DFT results

With r2SCAN meta-GGA, we obtain for Ni5B [Cmcm] a largest atomic magnetic moment of 0.67 Bohr magnetons, a magnetic polarization J of 0.00 T, a spin polarization ratio at the Fermi energy (absolute value) of 0.0 % and an energy gain of the FM state over the most stable alternative spin configuration of -8 meV per magnetic atom. With PBE+U, we obtain for tetragonal Bi2CoFeO6 [I4mm] a largest atomic magnetic moment of 3.59 Bohr magnetons, a magnetic polarization J of 0.00 T and an energy gain of the FM state over the most stable alternative spin configuration of -162 meV per magnetic atom. Calculations on hexagonal LuMn6Ge6 [P6/mmm] with r2SCAN meta-GGA yield a largest atomic magnetic moment of 2.43 Bohr magnetons, a magnetic polarization J of 0.00 T, a spin polarization ratio at the Fermi energy (absolute value) of 0.0 % and an energy gain of the FM state over the most stable alternative spin configuration of -21 meV per magnetic atom. In experiments on it, the ordered moment is 2.12 μB (for Mn, 2 K, neutron powder diffraction). Calculations on monoclinic CsMo2O3(PO4)2 [P21/c] with r2SCAN+U yield a largest atomic magnetic moment of 0.44 Bohr magnetons, a magnetic polarization J of 0.00 T and an energy gain of the FM state over the most stable alternative spin configuration of -4 meV per magnetic atom. With r2SCAN meta-GGA, we obtain for Mg5Ni2Co3O9 [Pmm2] a largest atomic magnetic moment of 2.25 Bohr magnetons, a magnetic polarization J of 0.00 T and a spin polarization ratio at the Fermi energy (absolute value) of 0.0 %. With DFT (PBE), we obtain for rhombohedral GdLuN2 [R-3m] a largest atomic magnetic moment of 6.84 Bohr magnetons, a magnetic polarization J of 1.41 T, a spin polarization ratio at the Fermi energy (absolute value) of 92 % and an energy gain of the FM state over the most stable alternative spin configuration of 1 meV per magnetic atom. With r2SCAN+rVV10, we obtain for monoclinic TlCuF5 [C2/c] a largest atomic magnetic moment of 0.76 Bohr magnetons, a magnetic polarization J of 0.00 T and an energy gain of the FM state over the most stable alternative spin configuration of -24 meV per magnetic atom. With r2SCAN+U, we obtain for trigonal Rb3LiFeMoO8 [P3m1] a largest atomic magnetic moment of 1.44 Bohr magnetons, a magnetic polarization J of 0.00 T and an energy gain of the FM state over the most stable alternative spin configuration of -1 meV per magnetic atom. With r2SCAN meta-GGA, we obtain for MnRuH2 [R-3m] a largest atomic magnetic moment of 3.55 Bohr magnetons, a magnetic polarization J of 0.00 T, a spin polarization ratio at the Fermi energy (absolute value) of 0.0 % and an energy gain of the FM state over the most stable alternative spin configuration of -127.9 meV per magnetic atom. Calculations on CeCrOsO6 [P-31c] with r2SCAN+U yield a largest atomic magnetic moment of 2.36 Bohr magnetons, a magnetic polarization J of 0.00 T and an energy gain of the FM state over the most stable alternative spin configuration of -37 meV per magnetic atom. With r2SCAN+U, we obtain for orthorhombic Ba2NiO4 [Pmn21] a largest atomic magnetic moment of 1.93 Bohr magnetons, a magnetic polarization J of 0.00 T and an energy gain of the FM state over the most stable alternative spin configuration of -21 meV per magnetic atom. Calculations on rhombohedral GaAl2CrO6 [R3] with r2SCAN+U yield a largest atomic magnetic moment of 2.40 Bohr magnetons and an energy gain of the FM state over the most stable alternative spin configuration of -71.9 meV per magnetic atom. Calculations on triclinic TaMoO4 [P-1] with r2SCANh yield a largest atomic magnetic moment of 1.35 Bohr magnetons and a magnetic polarization J of 0.00 T. Calculations on TiVF6 [Fm-3m] with r2SCAN+U (remark: the magnetic order is undecided) yield a largest atomic magnetic moment of 2.10 Bohr magnetons, a magnetic polarization J of 0.29 T and an energy gain of the FM state over the most stable alternative spin configuration of 1 meV per magnetic atom. With r2SCAN meta-GGA, we obtain for monoclinic Li4RhOsO6 [C2/m] a largest atomic magnetic moment of 1.31 Bohr magnetons, a magnetic polarization J of 0.00 T and an energy gain of the FM state over the most stable alternative spin configuration of -9 meV per magnetic atom. With r2SCAN meta-GGA, we obtain for orthorhombic TiFeH4 [Cmcm] a largest atomic magnetic moment of 0.90 Bohr magnetons, a magnetic polarization J of 0.60 T, a spin polarization ratio at the Fermi energy (absolute value) of 100 % and an energy gain of the FM state over the most stable alternative spin configuration of 19.3 meV per magnetic atom. Calculations on Mn2FeO4 [I41/amd] with r2SCAN+U yield a largest atomic magnetic moment of 3.74 Bohr magnetons, a magnetic polarization J of 0.61 T, a spin polarization ratio at the Fermi energy (absolute value) of 100 % and an energy gain of the FM state over the most stable alternative spin configuration of -233 meV per magnetic atom. Measurements on Mn2FeO4 (spinel) find a saturation moment per atom of 0.221 μB. With r2SCAN meta-GGA, we obtain for tetragonal Ti4MoCu [P4/mmm] (remark: the magnetic order is undecided) a largest atomic magnetic moment of 0.29 Bohr magnetons, a magnetic polarization J of 0.13 T, a spin polarization ratio at the Fermi energy (absolute value) of 14 % and an energy gain of the FM state over the most stable alternative spin configuration of 0.0 meV per magnetic atom. With r2SCAN+U, we obtain for monoclinic CoMn2OsO6 [P21/c] a largest atomic magnetic moment of 4.09 Bohr magnetons, a magnetic polarization J of 1.21 T, a spin polarization ratio at the Fermi energy (absolute value) of 91 % and an energy gain of the FM state over the most stable alternative spin configuration of 5 meV per magnetic atom. Calculations on orthorhombic CoRhAs [Pnma] with r2SCAN meta-GGA yield a largest atomic magnetic moment of 0.85 Bohr magnetons, a magnetic polarization J of 0.25 T, a spin polarization ratio at the Fermi energy (absolute value) of 48 % and an energy gain of the FM state over the most stable alternative spin configuration of 7 meV per magnetic atom. With r2SCAN+rVV10, we obtain for tetragonal CsLi3Mn4Sb4 [I4mm] a largest atomic magnetic moment of 4.19 Bohr magnetons, a magnetic polarization J of 0.00 T and an energy gain of the FM state over the most stable alternative spin configuration of -288.5 meV per magnetic atom. Calculations on CoPdCl4 [P2/m] with r2SCAN+rVV10 yield a largest atomic magnetic moment of 2.59 Bohr magnetons, a magnetic polarization J of 0.00 T and an energy gain of the FM state over the most stable alternative spin configuration of -2 meV per magnetic atom. Calculations on monoclinic Ca2FeN2 [C2/m] with DFT (PBE) yield a largest atomic magnetic moment of 2.08 Bohr magnetons, a magnetic polarization J of 0.00 T and an energy gain of the FM state over the most stable alternative spin configuration of -88 meV per magnetic atom. Calculations on orthorhombic perovskite thulium orthoferrite with HSE06 hybrid DFT (remark: 4f moments left out) yield a largest atomic magnetic moment of 3.97 Bohr magnetons, a magnetic polarization J of 0.00 T and an energy gain of the FM state over the most stable alternative spin configuration of -186 meV per magnetic atom. In the lab, TmFeO3 (Pnma) shows a saturation magnetisation of 0.0141 T (orthoferrite, weak net moment of canted antiferromagnet). With HSE06 hybrid DFT, we obtain for 1T-lithium titanium disulfide [P-3m1] a largest atomic magnetic moment of 0.78 Bohr magnetons, a magnetic polarization J of 0.00 T and an energy gain of the FM state over the most stable alternative spin configuration of -1 meV per magnetic atom. With r2SCAN+U, we obtain for tetragonal CsFeO2 [I-42d] a largest atomic magnetic moment of 3.67 Bohr magnetons and a magnetic polarization J of 0.00 T. Measurements on CsFeO2 (Pbca) find an ordered moment of 3.9 μB (for Fe, neutron powder diffraction). Calculations on monoclinic Co2O(PO4) [C2/c] with r2SCAN+U yield a largest atomic magnetic moment of 2.93 Bohr magnetons, a magnetic polarization J of 0.00 T and an energy gain of the FM state over the most stable alternative spin configuration of -115.5 meV per magnetic atom. With r2SCAN+U, we obtain for hexagonal cesium manganese trichloride (CsMnCl3) [P63/mmc] a largest atomic magnetic moment of 4.49 Bohr magnetons, a magnetic polarization J of 0.00 T and an energy gain of the FM state over the most stable alternative spin configuration of -24 meV per magnetic atom. With r2SCAN meta-GGA, we obtain for monoclinic KCuFe2S4 [P2] a largest atomic magnetic moment of 3.23 Bohr magnetons, a magnetic polarization J of 0.00 T and an energy gain of the FM state over the most stable alternative spin configuration of -531.1 meV per magnetic atom. With r2SCAN+U, we obtain for orthorhombic CrTi2O5 [Pmma] a largest atomic magnetic moment of 2.87 Bohr magnetons, a magnetic polarization J of 0.00 T and an energy gain of the FM state over the most stable alternative spin configuration of -186 meV per magnetic atom. Calculations on trigonal EuSi(PO4)2 [P-3] with HSE06 hybrid DFT yield a largest atomic magnetic moment of 6.89 Bohr magnetons, a magnetic polarization J of 0.59 T and an energy gain of the FM state over the most stable alternative spin configuration of 0.0 meV per magnetic atom. Calculations on rhombohedral NaLiRu2O6 [R-3] with r2SCAN meta-GGA yield a largest atomic magnetic moment of 1.30 Bohr magnetons and a magnetic polarization J of 0.00 T.